Computed values

| formula | space group | case | method | remark | V/N [Å³/atom] | observed |
|---|---|---|---|---|---|---|
| CsTlNb2O7 | P4/mmm | at 4 GPa | PBEsol | - | 15 | - |
| Y2GaAlN4 | P2/m | - | PET-OMAD-S (machine-learned potential) | - | 12 | - |
| LaMn2Ge2 (lanthanum manganese germanide) | I4/mmm, No. 139 | -1.5% (001) biaxial strain | LDA | - | 17 | - |
| MoReTe4 (molybdenum rhenium telluride) | Cm, No. 8 | - | optB88-vdW | doubtful: it relaxed to a cell whose proportions differ from the given one's by over 8% | 27 | - |
| ScVZn2 | P4/mmm | spins ferromagnetic | SCAN | doubtful | 16 | - |
| Ge3Si | R3m | - | SevenNet-l3i5 (machine-learned potential) | - | 23 | - |
| Ba3 Ca1 N2 O1 | P4/mmm, No. 123 | - | PBE | - | 25 | - |
| TiSe2O6 | P21/c | -0.8% biaxial strain in the (001) plane | MACE-MPA-0 (machine-learned potential) | - | 15 | unstrained TiSe2O6 (P21/c): volume 13.75 Å³/atom (diffraction) |
| Ge1 Si13 | R3m, No. 160 | -3% [1-100] uniaxial strain | GFN1-xTB (tight binding) | - | 22 | - |
| In3NPAs | P3m1 | +1.5% biaxial strain in the (0001) plane | PBE | - | 24 | - |
| boron nitride | P-6m2, No. 187 | under 1.5 GPa | LDA | - | 8 | BN (F-43m) at ambient pressure: volume 5.91 Å³/atom (diffraction) |
| zinc(II) sulfide | P63mc, No. 186 | -0.8% (0001) biaxial strain | Stillinger-Weber (force field) | - | 20 | unstrained ZnS (4-layer polytype, P63mc): volume 19.81 Å³/atom (diffraction) |
| Se3 Sn1 Te1 Zn3 | Pm, No. 6 | - | rVV10 | - | 28 | - |
| Ge1 Si5 | C2/m, No. 12 | - | PBEsol | - | 21 | - |
| Hf2WPtSi4 (hafnium tungsten platinum silicide) | Pm, No. 6 | - | PET-OMat-S (machine-learned potential) | - | 16 | - |
| NbTi5C2N2 | C2 | -1% biaxial strain in the (001) plane | PET-OMat-S (machine-learned potential) | - | 12 | - |